Computed values

DFT-LDA predicts that cubic AgAu (space group Pm$\bar{3}$m, cubic) (m/n superlattice, m = 1, n = 1) has an average volume per atom of 16.5 Å³ per atom.
GGA-PBEsol gives tetragonal MgAl$_{2}$Se$_{2}$S$_{2}$ (space group P$\bar{4}$, tetragonal) (m/n superlattice, m = 2, n = 2) an average volume per atom of 23.3 Å³ per atom.
r2SCAN+rVV10 gives orthorhombic nickel digermanide (space group Pnnm, orthorhombic) an average volume per atom of 15.2 Å³ per atom.
SevenNet-0 (machine-learned potential) predicts that NbNi2 (space group Immm) has an average volume per atom of 13.2 Å³ per atom.
HSE predicts that LuLa3O (space group Pm-3m) has an average volume per atom of 27.7 Å³ per atom.
GGA-PBEsol predicts that orthorhombic HfZrIr$_{3}$Ni$_{3}$ (space group Pmm2, orthorhombic) (m/n superlattice, m = 1, n = 1) has an average volume per atom of 14.0 Å³ per atom.
GGA-PBEsol predicts that La2AlFeO6 (space group R-3m) (2 + 2 superlattice) has an average volume per atom of 10.9 Å³ per atom.
HSE predicts that NaCuMnSe2 (space group P3m1) has an average volume per atom of 21.5 Å³ per atom.
GGA-PBEsol gives tetragonal In$_{2}$SbAs (space group P4/mmm, tetragonal) (m/n superlattice, m = 3, n = 3) an average volume per atom of 25.2 Å³ per atom.
GGA-PBEsol predicts that hexagonal GdNiSn (space group P6$_{3}$/mmc, hexagonal) has an average volume per atom of 20.3 Å³ per atom. As measured, GdNiSn (Pnma) has a volume of 20.76 Å³/atom (diffraction).
PET-MAD-S 1.6 (machine-learned potential) predicts that orthorhombic GeBi$_{2}$S$_{2}$Te$_{2}$ (space group Imm2, orthorhombic) has an average volume per atom of 30.5 Å³ per atom.
HISS gives HfLi2Au2Hg (space group Cm) an average volume per atom of 17.9 Å³ per atom.
r²SCAN predicts that orthorhombic Pd$_{3}$CuAgSb (space group Pmma, orthorhombic) (m/n superlattice, m = 2, n = 2) has an average volume per atom of 15.8 Å³ per atom.
SOGGA gives BaSrMg2Co2Ga4 (space group P4/mmm) (2 + 2 superlattice) an average volume per atom of 20.4 Å³ per atom.
GGA-PBEsol predicts that orthorhombic ScCuSi (space group Pnma, orthorhombic) has an average volume per atom of 15.2 Å³ per atom.
r²SCAN predicts that bcc gold has an average volume per atom of 17.6 Å³ per atom. As measured, Au (Fm-3m) has a volume of 16.96 Å³/atom (diffraction).
rev-vdW-DF2 gives orthorhombic silicon disulfide (remark: doubtful: it relaxed to a cell whose proportions differ from the given one's by over 8%) an average volume per atom of 24.1 Å³ per atom. Experiment gives it a volume of 24.96 Å³/atom (diffraction).
r²SCAN predicts that MoWIr2Co4 (space group Cm) (2 + 2 superlattice) has an average volume per atom of 12.7 Å³ per atom.
SevenNet-l3i5 (machine-learned potential) gives hexagonal BaSrAu$_{2}$Si$_{2}$ (space group P$\bar{6}$m2, hexagonal) (m/n superlattice, m = 4, n = 4) an average volume per atom of 26.5 Å³ per atom.
r²SCAN gives tetragonal Os$_{8}$AlGa (space group P4/n, tetragonal) (m/n superlattice, m = 2, n = 2) an average volume per atom of 14.1 Å³ per atom.
HSE predicts that cubic YOs$_{2}$ (space group Fd$\bar{3}$m, cubic) has an average volume per atom of 17.7 Å³ per atom.
HSE gives monoclinic CrMnAsP (space group P2$_{1}$, monoclinic) (m/n superlattice, m = 2, n = 2) (remark: doubtful: it relaxed to a cell whose proportions differ from the given one's by over 8%) an average volume per atom of 16.6 Å³ per atom.
r2SCAN+rVV10 predicts that tetragonal TaNb$_{3}$Co$_{4}$ (space group I4mm, tetragonal) has an average volume per atom of 14.0 Å³ per atom.
r²SCAN predicts that tetragonal TaNbAl$_{6}$ (space group P4/mmm, tetragonal) (m/n superlattice, m = 1, n = 1) has an average volume per atom of 15.7 Å³ per atom.